Computed values

AgP3O9 (space group C2221) / DFT-r2SCAN / elastic constant (C11) 96.3 GPa / elastic constant (C12) 58.3 GPa / elastic constant (C13) 19.1 GPa / elastic constant (C22) 116 GPa / elastic constant (C23) 19.2 GPa / elastic constant (C33) 134 GPa
lanthanum rhodium palladium arsenide (La2Rh3PdAs4) (space group No. 115) / DFT-r2SCAN (remark: metallic, and in good metals electrons carry most of the heat) / bulk over shear modulus 3.01 / longitudinal sound speed 4.71 km/s / transverse sound speed 2.26 km/s / mean sound speed 2.54 km/s / Debye temperature 284 K / minimum lattice thermal conductivity 0.72 W/(m K)
potassium thallium beryllium fluoride (K3TlBe2F8) (space group No. 164) / DFT-r2SCAN / mean electron effective mass 1.40 m_e
lithium strontium plutonium bromide (Li2SrPuBr8) (space group No. 2) / r2SCAN+U / magnetisation 0.12 T
zirconium zinc carbide (Zr2ZnC) (space group No. 166) / DFT-r2SCAN / quadrupole coupling size (Zn) 22.4 MHz / highest NQR line (Zn) 6.73 MHz / field gradient Vzz (C) 0.15 ×10²¹ V/m² / field gradient's asymmetry (C) 0.00
magnesium cobalt oxide (MgCo3O6) (space group No. 5) / DFT-HSE06 / sizes of the largest moments within atomic spheres (Co) 1.04 μB
barium palladium antimonide (BaPdSb) (space group No. 187) / r2SCAN+rVV10 / volume 29.6 Å³/atom
FeCmO3 (space group No. 62) / r2SCAN+U / energy above hull 0.0 meV/atom / density 9.84 g/cm³ / net moment 0.00 μB per formula unit / formation energy with spin-orbit coupling -2.703 eV/atom
Be(NH3)2F2 (space group No. 14) / r2SCAN+rVV10 / energy above hull 0.0 meV/atom / cohesive energy 3.94 eV/atom / density 1.66 g/cm³
Hf4ZrPd intermetallic (space group No. 123) / DFT-r2SCAN / resistivity times mean free path along worst axis 28.2 ×10⁻¹⁶ Ω m²
RaCoIO6 (space group No. 149) / DFT-r2SCAN / nearest neighbours (I–O) 1.90 Å / nearest neighbours (Co–O) 1.91 Å / nearest neighbours (Ra–O) 2.74 Å
CaAgAl3 intermetallic (space group No. 107) / DFT-r2SCAN / width of hyperbolic range 0.00 eV / mean interband ε2 from 800 to 2500 nm 20
nickel scandium sulfide (NiSc6S4) (space group No. 63) / DFT-r2SCAN / permittivity at 633 nm (ε1) -3.4 / permittivity at 633 nm (ε2) 9.3
strontium platinum rhodium oxide (SrPt3Rh4O12) (space group No. 204) / DFT-r2SCAN / mean spins with what they induce (Pt) 0.54 μB
Sr2MgSbAs (space group Cmc21) / r2SCAN+rVV10 / electrons per atom (filled shells, As 4p) 5.0 / band centre from the valence band top (filled shells, As 4p) -1.65 eV
AgBiOSe (space group No. 29) / DFT-r2SCAN / volume 19.2 Å³/atom
Pb2ZrF8 (space group Pnma) / DFT-r2SCAN / electron density of states mass 6.4 m_e / effective density of conduction states at 300 K 4.1e+20 per cm³ / distance to the next conduction band 0.00 eV / hole mass 3.9 m_e / hole density of states mass 11 m_e / effective density of valence states at 300 K 9.5e+20 per cm³
rhombohedral AgTaO3 (space group No. 161) / DFT-r2SCAN / volume 12.1 Å³/atom; vs measured: volume 12.10 Å³/atom (diffraction)
rubidium potassium barium bromide (Rb2K3BaBr6) (space group No. 12) / r2SCAN+rVV10 / field gradient Vzz (Rb) 1.68 ×10²¹ V/m² / field gradient's asymmetry (Rb) 0.88 / quadrupole coupling size (Rb) 5.43 MHz / highest NQR line (Rb) 3.05 MHz / field gradient Vzz (Ba) -1.82 ×10²¹ V/m² / field gradient's asymmetry (Ba) 0.39
TiCu4Zn (space group Pmmm) / DFT-r2SCAN / width of hyperbolic range 0.00 eV / mean interband ε2 from 800 to 2500 nm 43
strontium hafnium selenide (Sr2HfSe4) (space group No. 55) / r2SCAN+rVV10 / elastic constant (C11) 86.1 GPa / elastic constant (C12) 40.2 GPa / elastic constant (C13) 31.0 GPa / elastic constant (C22) 66.6 GPa / elastic constant (C23) 35.5 GPa / elastic constant (C33) 94.5 GPa
Ta2Pd3 intermetallic (space group No. 139) / DFT-r2SCAN / computed band gap 0.00 eV
CuAu intermetallic (space group No. 51) / DFT-r2SCAN / unscreened plasma energy of free electrons 8.31 eV / least unscreened plasma energy over polarisations 7.92 eV / plasmonic quality −ε1/ε2 at 633 nm 1.1 / sunlight absorbed by an opaque piece 22 % / daylight through a 10 nm film 39 % / width of hyperbolic range 0.00 eV
barium bismuth oxide (BaBiO3) (space group No. 148) / DFT-r2SCAN / mean Bader basin volume (Ba) 25.4 Å³ / mean Bader basin volume (Bi) 16.7 Å³ / mean Bader basin volume (O) 16.5 Å³